First-principles data

HISS predicts that RbNa2SbO4 (space group I-42m) (+3% biaxial strain in the (001) plane) has a calculated direct band gap of 5.226 eV.
HSE06+D3(BJ) gives rhombohedral NbS₂H (space group R3m) a calculated direct band gap of 2.628 eV.
HSE gives trigonal MgPb₃Sn₂Te₆ (space group P3m1) a calculated direct band gap of 0.755 eV and a reciprocal of the direction-averaged inverse hole effective mass of 0.108 m_e.
HSE predicts that monoclinic ZnTeO₄ (space group P2/c) (under biaxial strain of +2.4% in the (010) plane) has a calculated direct band gap of 2.861 eV, a total energy per atom referenced to zero strain of 10.62 meV per atom and an average in-plane stress (tensile positive) of 6.181 GPa.
GW (G₀W₀@r2SCAN) gives orthorhombic Na₃HF₂ (space group Immm) (-0.8% [001] uniaxial strain) a calculated direct band gap of 9.350 eV.
optB88-vdW gives triclinic Sc₂SnSi₃O₁₁ (space group P1) a calculated direct band gap of 3.553 eV.
r²SCAN gives orthorhombic ZrGeO₄ (space group Cmmm) (+1.6% biaxial strain parallel to (010), zero out-of-plane strain) a calculated direct band gap of 1.735 eV.
HSE predicts that FrBiBr6 (space group R-3) (+1.5% biaxial strain in the (11-20) plane) has a calculated direct band gap of 1.364 eV.
SCAN0 predicts that tetragonal Zn₄SSeTe₂ (space group P4̄2m) has a calculated direct band gap of 2.743 eV.
HSE predicts that hexagonal ScAl₃C₃ (space group P6₃/mmc) has a calculated direct band gap of 2.313 eV.
optB88-vdW gives Ga2AlP3 (space group P3m1) (on the lattice of Ga2AlAs3) a calculated direct band gap of 0.905 eV.
HSE predicts that tetragonal Pb₃Sn₂SeTe₄ (space group I4mm) (+2.4% [100] uniaxial strain, lateral dimensions fixed) has a calculated direct band gap of 0.627 eV, a total energy per atom referenced to zero strain of 4.448 meV per atom and a σ (uniaxial, tension positive) of 1.750 GPa.
HSE gives orthorhombic CsZnI₃ (space group Cmc2₁) a calculated direct band gap of 4.187 eV.
LC-ωPBE predicts that Pb6CdTe7 (space group I4/mmm) has a calculated direct band gap of 4.856 eV.
GLLB-SC predicts that BeHgS2 (space group P-4m2) (-0.75% uniaxial strain along [001]) has a calculated direct band gap of 2.193 eV.
HSEsol predicts that orthorhombic Mg₂Zn₂STe₃ (space group Pmm2) (+3% [100] uniaxial strain, lateral dimensions fixed) has a calculated direct band gap of 2.017 eV.
M06-SX predicts that tetragonal In₃AsSb₂ (space group I4̄m2) has a calculated direct band gap of 0.200 eV.
Hartree-Fock predicts that hexagonal Mg₃ZnO₄ (space group P6̄m2) (P = 6 GPa) has a calculated direct band gap of 13.26 eV.
HSE predicts that tetragonal Al₃PSb₂ (space group I4̄m2) (under biaxial strain of -0.5% in the (110) plane) has a calculated direct band gap of 1.457 eV.
MS-B86bl gives MgHg3SeTe3 (space group R3m) (on the lattice of CdHg3SeTe3) (remark: doubtful: the gap is so narrow that the bands may be crossed or inverted) a calculated direct band gap of 0.051 eV.
HSE predicts that tetragonal GaAl₃N₄ (space group P4̄m2) (under biaxial strain of -1.2% in the (001) plane) has a calculated direct band gap of 4.657 eV. Measurements on Al0.75Ga0.25N (alloy, wurtzite, P63mc) find a band gap of 5.25 eV (film, 300 K, deep-UV photoluminescence).
HSE gives YAlF6 (space group Fm-3m) (-1.5% biaxial strain in the (001) plane) a calculated direct band gap of 9.631 eV, a total energy per atom referenced to zero strain of 6.200 meV per atom and an average in-plane stress (tensile positive) of -4.372 GPa.
HSE predicts that CdZn3S3Te (space group P3m1) has a calculated direct band gap of 1.131 eV.
MGGAC predicts that PbCd2S3 (space group Imm2) has a calculated direct band gap of 2.251 eV.